{"compound": "Ba2SrTi3O9", "space_group": "Cmmm, #65", "system": "at 10 GPa", "method": "GLLB-SC", "theoretical direct gap Eg,dir [eV]": 3.964}
{"compound": "magnesium monosulfide", "space_group": "P63mc, #186", "method": "PBEsol", "cell volume per atom [Å^3/atom]": 23, "expt.": "MgS (Fm-3m): volume = 17.61 Å³/atom (diffraction)"}
{"compound": "Li2W2O7", "space_group": "P-1", "system": "-1% biaxial strain in the (001) plane", "method": "GLLB-SC", "remark": "doubtful", "CBM effective mass [m_e]": 3.90}
{"compound": "AuPdSn2", "space_group": "P3m1, #156", "method": "optB88-vdW", "remark": "doubtful: it includes the strain energy of another functional's geometry", "enthalpy of formation [eV/atom]": -0.3}
{"compound": "WMo3N4", "space_group": "Cmce", "method": "r2SCAN", "remark": "doubtful: it includes the strain energy of another functional's geometry", "configurational energy (P63mc ordering taken as zero) [meV/atom]": 23.30}
{"compound": "ordered In0.5Ga0.5AlO3", "space_group": "Cm, #8", "system": "-3% uniaxial strain along [100]", "method": "PBE", "theoretical direct gap Eg,dir [eV]": 2.771}
{"compound": "MoSnS3Se", "space_group": "P3m1, #156", "method": "PBE", "remark": "doubtful: it includes the strain energy of another functional's geometry", "enthalpy of formation [eV/atom]": -0.3}
{"compound": "zinc tin trioxide", "space_group": "R3m, #160", "system": "+1.2% biaxial strain in the (0001) plane", "method": "PET-MAD-S 1.6+D3(BJ) (machine-learned potential)", "E(ε) − E(0) [meV/atom]": 2.312, "average in-plane stress (tensile positive) [GPa]": 2.780}
{"compound": "PdCo4Si10", "space_group": "I4/mmm", "method": "MACE-MPA-0 (machine-learned potential)", "bulk modulus K [GPa]": 176}
{"compound": "SnMoS4", "space_group": "Imma", "method": "PBEsol", "electronic DOS in a window of about ±0.4 eV centered on the Fermi energy [states/eV per atom]": 0.494}
{"compound": "alpha-NaH2N", "space_group": "Fddd", "system": "+4.5% uniaxial strain along [001], other dimensions held", "method": "PBE", "remark": "doubtful", "hole effective mass mh* harmonically averaged over directions [m_e]": 2.885}
{"compound": "WZrTe4", "space_group": "P-6m2, #187", "method": "rev-vdW-DF2", "electronic DOS in a window of about ±0.2 eV centered on the Fermi energy [states/eV per atom]": 0.351}
{"compound": "ordered TiSi0.75Ge0.25", "space_group": "P2/m, #10", "system": "+1.6% uniaxial strain along [001], other dimensions held", "method": "PBEsol", "electronic DOS in a window of about ±0.2 eV centered on the Fermi energy [states/eV per atom]": 0.529, "E(ε) − E(0) [meV/atom]": 2.323, "applied uniaxial stress (σ > 0 for tension) [GPa]": 3.926}
{"compound": "HfZrCN", "space_group": "P4/mmm", "method": "PBEsol", "elastic stiffness c13 [GPa]": 105.3, "elastic stiffness c33 [GPa]": 591.7, "elastic stiffness c44 [GPa]": 173.0, "direction-averaged ωp [eV]": 6.262, "intraband plasma energy for polarisation parallel to the basal plane [eV]": 6.126, "free-carrier plasma energy in the c direction [eV]": 6.525}
{"compound": "Fe2TeO6", "space_group": "P42/mnm", "system": "spins alternating (100) planes", "method": "PBEsol", "remark": "doubtful", "total energy with respect to the ferromagnetically initialised solution [meV per Fe atom]": 197.1}
{"compound": "ordered CdW0.5Mo0.5O4", "space_group": "P2, #3", "method": "PBE", "remark": "without LO-TO splitting", "highest-frequency Γ mode without LO–TO splitting [cm⁻¹]": 854}